Calculated properties

According to r2SCAN+rVV10, Ca2LaRh [Cmcm, orthorhombic] has a density of states within about 0.4 eV of the Fermi energy of 0.718 states/eV per atom.
At the optB88-vdW level, the (10-11) surface of IrRh2In4 [R-3m] (11.5 Å film) (remark: doubtful: it includes the strain energy of another functional's geometry) shows a surface energy σ of 1.4 J/m^2.
According to DFT-r2SCAN, In3Sb2(10-10) surface [P-3m1, trigonal] (film thickness 4.2 Å) has an average nearest-neighbour interatomic distance of 2.990 Å, a slab thickness between the outermost nuclei of 2.659 Å and a closest atom–atom distance of 2.897 Å.
According to optPBE-vdW, the (010) surface of Sr2Ga2Ge [C2/m] (8.4 Å film) has a calculated E_gap of 0.0 eV.
At the AM05 level, a Pt-on-Al substitution (Pt_{Al}) in magnesium aluminium oxide [Cmcm, orthorhombic] (site fraction 1/12) shows a cell spin magnetic moment of 0.999 μ_B and a highest spin moment of any atom of 0.583 μ_B.
According to DFT-PBEsol, a (001)-oriented slab of TaMo (thickness ≈ 11 Å, indexed as {110} in the underlying cubic cell, W substituted for the outermost Ta) has a WF of 4.7 eV.
According to DFT (LDA), Cd substituting for Zr (12-fold site) in Zr5Te4 [I4/m] (1 in 15) has a density of states within about 0.4 eV of the Fermi energy of 0.598 states/eV per atom.
At the HSE12s level, a neutral missing Ga atom (v_{Ga}) (site 4 of 6) in Ga6N3P2As [Pm, monoclinic] (supercell size: 24 atoms) shows a density of states within about 0.4 eV of the Fermi energy of 0.107 states/eV per atom.
According to BEEF-vdW, the (11-20) surface of MnCuGa [P-6m2] (6.1 Å film) has a total magnetic moment per atom of 1.1 Bohr magnetons per atom.
According to DFT-PBEsol, a P-on-As substitution (P_{As}) in YFe4As2 [P4_2/mnm, tetragonal] (site fraction 1/8) (remark: doubtful) has a density of states within about 0.4 eV of the Fermi energy of 0.999 states/eV per atom, a spin polarization around the Fermi energy of -2.81 %, a cell spin magnetic moment of 4.839 μ_B and a highest spin moment of any atom of 1.393 μ_B.
According to DFT-r2SCAN, an Au-on-Nb substitution (Au_{Nb}) in niobium hemicarbide [P-3m1, trigonal] (site fraction 1/18) has a unit cell dimension a of 3.134 Å, a lattice constant c of 4.975 Å, an avg. dopant–NN distance (3 neighbors) of 2.455 Å and a volumetric strain based on volume per atom of -0.012 %.
At the DFT-r2SCAN level, Ag3InGa3(0001) surface [P6_3/mmc, hexagonal] (film thickness 7.1 Å) shows a WF of 4.3 eV.
At the DFT-r2SCAN level, Zr8Sn(110) surface [I4/mmm, tetragonal] (film thickness 6.8 Å) shows an average nearest-neighbour interatomic distance of 3.054 Å, a slab thickness between the outermost nuclei of 4.350 Å and a closest atom–atom distance of 3.042 Å.
At the DFT (LDA) level, substitutional Sr (Sr_{Ti}) in α-titanium (3.12% Sr doping) shows a density of states within about 0.4 eV of the Fermi energy of 1.363 states/eV per atom.
At the BEEF-vdW level, AuAg4Sn(110) surface [Amm2, orthorhombic] (film thickness 7.7 Å) shows a calculated E_gap of 0.0 eV.
According to rVV10, 1T-hafnium(IV) sulfide [P-3m1, trigonal] has a calculated largest spacing between adjacent energy levels near the Fermi level of 0.993 eV and a calculated energy gap between occupied and unoccupied states of 0.993 eV. Experiment gives it a band gap of 2.06 eV (20 K, transmittance and thermoreflectance).
At the BLYP+D3(BJ) level, a S-on-O substitution (S_{O}) in disodium peroxide [P6_3/mmc, hexagonal] (site fraction 1/16) shows a calculated largest spacing between adjacent energy levels near the Fermi level of 1.669 eV and a calculated energy gap between occupied and unoccupied states of 1.669 eV.
According to DFT-PBEsol, a neutral O interstitial in ScPtIn2 [C2/m] (32-atom cell) has a largest atomic shift in the host crystal of 0.627 Å.
According to SOGGA, LaYbSe2S [Cmc2_1, orthorhombic] has a bulk modulus B_0 of 71 GPa.
According to DFT-PBEsol, Rb2HgGeSe4(100) surface [I-4, tetragonal] (film thickness 15.5 Å) has an electron affinity χ of 4.0 eV.
According to DFT-PBEsol, the (100) surface of Y2MnAsO8 [I-4m2] (7.1 Å film) has a surface energy σ of 0.6 J/m^2.
According to DFT-r2SCAN, a Ni-on-Cr substitution (Ni_{Cr}) in CrPd2Au [P4/mmm, tetragonal] (site fraction 1/8) (remark: doubtful) has a substitutional energy of 0.8 eV.
At the DFT-r2SCAN level, a neutral missing In atom (v_{In}) (site 1 of 6) in In6GaP4As3 [P1, triclinic] (supercell size: 28 atoms) shows an average outward relaxation of the first-neighbor shell around the defect of -0.718 Å and a largest atomic shift in the host crystal of 2.439 Å.
At the DFT (LDA) level, Br substituting for Se in Cu2CdSnS2Se2 [C2] (1 in 8) (remark: doubtful: it includes the strain energy of another functional's geometry) shows a substitutional energy of 0.1 eV.
At the TASK level, Ca2CrN3(100) surface [P-1, triclinic] (film thickness 14.1 Å) shows an electron affinity χ of 0.9 eV.
At the DFT-r2SCAN level, neutral antisite P on the Sb sublattice (P_{Sb}) (site 4 of 5) in In3Ga3PSb5 [Cm, monoclinic] (36-atom cell, μ_i = μ_i(pure element)) shows a formation energy of -0.3 eV.
At the vdW-DF3-opt1 level, Be substituting for Si in CrB-type ScSi [Cmcm] (8.33% Be) shows a density of states within about 0.4 eV of the Fermi energy of 0.567 states/eV per atom.
According to DFT-r2SCAN, Ca2TiRh4As3 [P-4m2, tetragonal] has a density of states within about 0.4 eV of the Fermi energy of 0.571 states/eV per atom.
According to TASK, the (001) surface plane of barium chromate(VI) [Cmcm, orthorhombic] (film thickness 7.9 Å) has an ionization potential of 7.2 eV.
According to DFT-PBEsol, Nb4W2Si3Ge [Amm2, orthorhombic] has a density of states within about 0.4 eV of the Fermi energy of 0.592 states/eV per atom, a Hill shear modulus of 124.7 GPa, an E_VRH of 315.2 GPa, a max. Γ phonon freq. (computed cell) of 462.7 cm-1, a mixing energy relative to Nb2WSi2 and Nb2WGe2 in the P4/mbm structure of 0.156 meV/atom and a Poisson's ratio (Voigt–Reuss–Hill average) of 0.264.
At the DFT-r2SCAN level, Ti12AlCd3P2 [P-6, hexagonal] shows a formation enthalpy of -0.4 eV per atom.
At the DFT-r2SCAN level, Nb3V5 [Cmmm, orthorhombic] shows a unit cell dimension a of 3.165 Å, a lattice parameter b of 4.469 Å, a lattice constant c of 17.07 Å, a density of 7.338 g/cc, an average nearest-neighbour interatomic distance of 2.568 Å and a closest atom–atom distance of 2.467 Å.